According to DFT-LDA, trigonal HfSnTiN3 (space group #156) has an electronic density of states near the Fermi level (within about 0.2 eV) of 0.098 states/eV per atom.

According to PBE+rVV10L, SrCaTa2O6 (space group I-42m) has an electronic density of states near the Fermi level (within about 0.2 eV) of 0.262 states/eV per atom.

At the PET-OMAD-S (machine-learned potential) level, Mo6AgPt (space group Pm-3) shows a formation enthalpy of 0.12 eV/atom.

According to GGA-PBE, cubic V6Ni7Si2 (space group #227) has a cell length a of 11.34 Å.

According to PBE+U, monoclinic KCo3F7 (space group #15) has a formation enthalpy of -2.44 eV/atom.

According to GGA-PBE, monoclinic HfSiGe2 (space group #6) (remark: doubtful: the cell's symmetry or starting geometry may have kept it from a lower structure) has a formation enthalpy of 0.08 eV/atom.

At the GGA-PBE level, rhombohedral Sc2InGaO6 (space group #146) shows a calculated direct gap Eg,dir of 3.963 eV.

According to GGA-PBE, monoclinic TaNbSe5 (space group #6) has an average distance from the Se site to its first coordination shell of 2.545 Å.

According to PBE+D3(BJ), monoclinic Bi2Sb2S3Te3 (space group #8) (-0.75% uniaxial strain along [010]) has a cell length a of 19.46 Å, a unit cell dimension b of 4.110 Å, a c of 7.182 Å, a density of 6.629 g/cm³, a nearest-neighbor distance averaged over all atoms of 2.823 Å and a shortest Bi–neighbor distance in the first coordination shell of 2.738 Å.

According to GGA-PBEsol, monoclinic Cu2Sc2S3Se (space group #5) (-1% uniaxial strain along [100]) has a longest Cu–X distance (X = first-shell neighbor) of 2.444 Å.

According to SevenNet-0 (machine-learned potential), CuFeSe2 (space group P-42m) (-1.5% biaxial strain in the (001) plane) has an atomic volume of 20.4 Å3/atom. In the lab, unstrained CuFeSe2 (P-42c) shows a volume of 21.12 Å³/atom (diffraction).

According to GGA-PBE, GaAl2N3 (space group P63mc) (+1.8% shear strain between [1-100] and [0001]) has a calculated VBM–CBM gap of 3.03 eV. In the lab, GaAl2N3 (alloy, P63mc) shows a band gap of 4.87 eV (film, optical transmittance and reflectance).

At the GGA-PBE level, Zr2Fe3Ge (space group P63/mmc) (spins ferromagnetic) shows an atomic volume of 14.8 Å3/atom.

According to GFN1-xTB (tight binding), TiO2 (space group P42/nmc) (at 6 GPa) has an enthalpy difference with respect to the cubic fluorite structure of -274.6 meV per atom.

At the HSE06@PBE level, tetragonal ordered Al0.5Ga0.5As (space group #115) (+0.8% biaxial strain in the (001) plane) shows a calculated VBM–CBM gap of 1.75 eV.

At the rSCAN level, orthorhombic LaCoInGa (space group #65) (remark: doubtful: it includes the strain energy of another functional's geometry) shows a formation enthalpy of -0.37 eV/atom.

According to PET-OMAD-S (machine-learned potential), orthorhombic BaCaAsI (space group #25) has an atomic volume of 46.4 Å3/atom.

According to PET-OMat-S (machine-learned potential), tetragonal ScZrMnCo (space group #99) has an atomic volume of 16.0 Å3/atom.

At the GGA-PBEsol level, orthorhombic Mn3CdZn2 (space group #65) shows a calculated VBM–CBM gap of 0.00 eV.

At the GGA-PBE level, tetragonal Mg3ZnS2Se2 (space group #139) (+0.75% uniaxial strain along [100]) shows a total energy per atom referenced to zero strain of 0.317 meV per atom and a stress along the uniaxial loading direction (positive for tension) of 0.758 GPa.

According to DFT-LDA, hexagonal HfSeTe (space group #187) (-1% biaxial strain in the (0001) plane) (remark: doubtful) has an electronic density of states near the Fermi level (within about 0.2 eV) of 0.375 states/eV per atom.

At the PET-MAD-S 1.6 (machine-learned potential) level, α-ZrSi (space group Pnma) (-0.8% biaxial strain in the (001) plane) shows an atomic volume of 17.5 Å3/atom. Measurements on unstrained ZrSi (Pnma) find a volume of 17.41 Å³/atom (diffraction).

At the r2SCAN+D3(BJ) level, 1T-titanium(IV) selenide (space group #164) shows an electronic density of states near the Fermi level (within about 0.2 eV) of 0.204 states/eV per atom and an average electron speed at the Fermi level of 3.470 10⁵ m/s.

According to vdW-DF, orthorhombic MoPtSe4 (space group #65) has a magnetic moment per atom of 0.12 Bohr magnetons per atom.